Calculated properties

We ran GGA-PBEsol on a (010)-oriented surface of HfZrPdPtSi2 (space group Pmc2_1, #26) (7.5 Å film) and found that its calculated band gap is 0.00 eV.

We ran GGA-PBE on HgSnCO (space group R3m, #160) and found that its calculated band gap is 0.00 eV.

We ran PBEsol0 on ordered Sc0.5In0.5N (space group P3m1, #156) and found that its calculated band gap is 2.38 eV.

When a nanosheet of 2H-tin disulfide (3 layers) is calculated with PBE+D3(BJ), the calculated band gap is 1.44 eV. In the lab, SnS2 (P-3m1) shows a band gap of 2.27 eV (monolayer).

When a (010)-oriented surface of TiRuO4 (space group Cmmm, #65) (6.6 Å film) is calculated with HSE, the calculated band gap is 1.07 eV.

We ran RPBE on the (001) surface of GeSiO4 (space group P2/c) (9.3 Å film) and found that its calculated band gap is 3.19 eV.

When Ga4AlP2As3 (space group I-4m2, #119) is calculated with HSE, the calculated band gap is 2.07 eV.

We ran RPBE on a (100) surface slab of Al2O3 (alumina) (about 12 Å thick, with Ga for the outermost Al) and found that its calculated band gap is 3.83 eV.

We ran HSEsol on TiSiN2O (space group Cc, #9) and found that its calculated band gap is 3.62 eV.

We ran PBE+D2 on ordered Sc0.25In0.75N (space group P-43m, #215) and found that its calculated band gap is 1.06 eV.

We ran DFT-LDA on a sheet of 1T-PtSe2 (space group P-3m1) (2 layers) and found that its calculated band gap is 0.16 eV. In the lab, PtSe2 (1T bilayer, P-3m1) shows a band gap of 0.62 eV (few layers, film, 2 layers, scanning tunneling spectroscopy).

When Mg2SiGeO6 (space group Cm) is calculated with HSE06@PBE, the calculated band gap is 4.96 eV.

When Pt2Ni2Cd3Sn3 (space group Pm, #6) is calculated with GGA-PBE, the calculated band gap is 0.00 eV.

We ran vdW-DF-cx on GeSb2SeTe3 (space group R3m, #160) and found that its calculated band gap is 0.31 eV.

When Cd3F2Br3Cl (space group Fmm2, #42) is calculated with LAK, the calculated band gap is 2.80 eV.

When CdI2-type hafnium diselenide is calculated with GGA-PBE, the calculated band gap is 0.34 eV. Experimentally, it has a band gap of 1.13 eV.

We ran LAK on a (10-10)-oriented surface of wurtzite aluminum phosphide (space group P6_3mc, #186) (16.7 Å film) and found that its calculated band gap is 2.46 eV. In experiments on bulk AlP (zincblende, F-43m), the band gap is 2.45 eV (298 K, indirect).

When zircon-type scandium phosphate (space group I4_1/amd, #141) is calculated with rSCAN, the calculated band gap is 5.11 eV. When it is measured, the optical gap is 7.5 eV (powder, exciton peak in VUV luminescence excitation spectrum).

We ran PBEsol0 on Sc2AlGaSiO8 (space group Cm, #8) and found that its calculated band gap is 6.13 eV.

When InAlO3 (space group Cm, #8) is calculated with HSE06@PBE, the calculated band gap is 3.62 eV.

When InN (indium nitride) is calculated with vdW-DF-C09, the calculated band gap is 0.00 eV. As measured, it has a band gap of 0.7 eV (approximate).

When a nanosheet of HfSSe (space group P3m1, #156) (2 layers) is calculated with HSE06@PBE, the calculated band gap is 1.46 eV.

We ran DFT-LDA on FeNiTlTe2 (space group F222, #22) and found that its calculated band gap is 0.00 eV.

When wurtzite tin carbide is calculated with GGA-PBEsol, the calculated band gap is 0.77 eV.

We ran GGA-PBE on cubic Rb2GeF6 (space group Fm-3m) and found that its calculated band gap is 5.94 eV.

When a (100)-oriented surface of Al3P2As (space group Imm2, #44) (5.8 Å film) is calculated with PBE+D3, the calculated band gap is 0.35 eV.

When a (10-10)-oriented surface of Cd3Zn3TeS2Se3 (space group P31m, #157) (6.3 Å film) is calculated with GGA-PBE, the calculated band gap is 1.96 eV.

We ran r2SCAN+rVV10 on a (010)-oriented surface of TiW (space group Cmmm, #65) (11.3 Å film) and found that its calculated band gap is 0.00 eV.

We ran HSE on a (110)-oriented surface of ZnTe (zinc telluride) (6.5 Å film) and found that its calculated band gap is 2.46 eV. Measurements on bulk ZnTe (F-43m) find a band gap of 2.26 eV.

When a (001)-oriented surface of ZrNb2CN2 (space group I4/mmm, #139) (20.0 Å film) is calculated with GGA-PBEsol, the calculated band gap is 0.00 eV.

When a (010)-oriented surface of In2GaSb2As (space group Cm, #8) (4.5 Å film) is calculated with HSE06+D3(BJ), the calculated band gap is 1.81 eV.

We ran HSE06@PBE on ordered Cd0.5Zn0.5Te (space group P3m1, #156) and found that its calculated band gap is 1.46 eV.